DFT results

GGA-PBEsol run on Ga₂Al₅As₄Bi₃ (R3m) finished: theoretical band gap = 0.0 eV
HSE06 hybrid DFT run on AlAu₇ (P1̄) finished: theoretical band gap = 0.0 eV
TASK run on Sn₃CGe₂ (P4̄m2) finished: theoretical band gap = 0.0 eV
DFT-LDA run on ordered Cs₀.₂₅Rb₀.₂₅K₀.₅SrBi (I4mm), +1.6% biaxial strain in the (001) plane, other dimensions held finished: theoretical band gap = 0.4 eV
PBEsol+D3(BJ) run on BaSrMgGa2Bi4 (Cm) finished: theoretical band gap = 0.0 eV
GGA-PBEsol run on Al₂La₂Ge (Cmcm) finished: theoretical band gap = 0.0 eV
sX-LDA run on AlAsO4 (Cmcm) finished: theoretical band gap = 5.0 eV
DD-r2SCANH run on C₂H₆O₂S (Cmcm) finished: theoretical band gap = 10.6 eV
SOGGA run on Ga₂Mn₃NbC₂ (P3m1), no spin finished: theoretical band gap = 0.0 eV
MS-B86bl run on MnIr3O8 (R-3m), -1% uniaxial strain along [11-20] finished: theoretical band gap = 0.0 eV
r2SCAN meta-GGA run on InFeIr2 (P4/mmm), P4/mmm order with 33% unlike pairs finished: theoretical band gap = 0.0 eV
HSE06 hybrid DFT run on AuPt₃La₄ (Pmm2) finished: theoretical band gap = 0.0 eV
HISS run on PbLi₂Dy (Fm3̄m) finished: theoretical band gap = 0.0 eV
DFT-LDA run on GeAsS₃ (C2/m) finished: theoretical band gap = 1.2 eV
HISS run on ordered Cd₀.₂₅Hg₀.₇₅S (P4̄3m), on the lattice of MgHg3S4 finished: theoretical band gap = 1.3 eV
GW (G0W0 from HSE06) run on C₂H₄N₂S₂ (P2₁/c) finished: theoretical band gap = 4.5 eV
BEEF-vdW run on BaNiCl6 (R-3m), at 2 GPa (remark: doubtful: the gap is so narrow that the bands may be crossed or inverted) finished: theoretical band gap = 0.0 eV
LAK run on Cd3ZnSSe3 (P3m1), +1.5% uniaxial strain along [1-100] finished: theoretical band gap = 1.4 eV
r2SCAN+D3(BJ) run on TiSe2 (R-3m), +1.6% biaxial strain in the (0001) plane finished: theoretical band gap = 0.0 eV [lab value: unstrained TiSe2 (P-3m1): band gap 0.07 eV]
HSE12s run on RhSc₂Lu₄O₁₂ (P1) finished: theoretical band gap = 1.3 eV
HSE06 hybrid DFT run on PbInAsSe (R3m) finished: theoretical band gap = 0.8 eV
HSE06 hybrid DFT run on Y8C2BiSb3 (Amm2) finished: theoretical band gap = 0.0 eV
GGA-PBEsol run on W₃N (P6₃22) finished: theoretical band gap = 0.0 eV
HSEsol run on LaCsSeTe (R3m), on the lattice of CsLaSTe finished: theoretical band gap = 2.2 eV